Simulation summary

At the PBEsol level, Y8O8STe3 (P4/mmm) shows a volume of 18.1 A^3/atom.

According to rVV10, MgGe2Br6 (P-3m1) has a volume of 29.0 A^3/atom.

At the PBEsol+U level, SnOS (P4/nmm) shows a volume of 15.6 A^3/atom.

According to PBE, B2 rubidium fluoride has a volume of 20.6 A^3/atom. Experimentally, RbF (Fm-3m) has a volume of 22.43 Å³/atom (diffraction).

At the PBEsol level, Ge3Si5 (Pmm2) shows a volume of 21.0 A^3/atom.

At the PBE+D3(BJ) level, MoWS4 (P-6m2) shows a volume of 17.4 A^3/atom.

At the PBE level, rock-salt hafnium nitride (Fm-3m) ((001)-plane biaxial strain: -1.5%) shows a volume of 11.5 A^3/atom. Measurements on unstrained HfN (Fm-3m) find a volume of 11.53 Å³/atom (diffraction).

According to MACE-MPA-0 (machine-learned potential), SbGaNAs (Pmm2) has a volume of 20.1 A^3/atom.

According to PBE, HfTaSi2 (Pmm2) (under 2.5 GPa) has a volume of 16.4 A^3/atom.

According to LDA, AgSb2Au (Cmmm) (under 4.5 GPa) has a volume of 20.5 A^3/atom.

At the PBEsol level, Na4Mg2SeS3 (P1) shows a volume of 25.3 A^3/atom.

At the PET-OMat-S (machine-learned potential) level, Ni3B (trinickel boride) (Pnma) (under 3 GPa) shows a volume of 9.3 A^3/atom. In experiments on Ni3B (Pnma) at ambient pressure, the volume is 9.48 Å³/atom (293 K, diffraction).

According to PBE, GeSi2C3 (P6_3mc) ((11-20)-plane biaxial strain: -1.6%) has a volume of 10.8 A^3/atom.

At the rigid-ion Morse (force field) level, Ba2TiSnO6 (P4/mmm) (-1.5% biaxial strain in the (110) plane) shows a volume of 13.2 A^3/atom.

According to PET-MAD-S 1.6 (machine-learned potential), SnSi2CGe2 (Cm) ((001)-plane biaxial strain: -1.2%) has a volume of 18.5 A^3/atom.

According to PBE+D3(BJ), 2H-tungsten diselenide has a volume of 19.8 A^3/atom. In experiments on it, the volume is 20.26 Å³/atom (diffraction).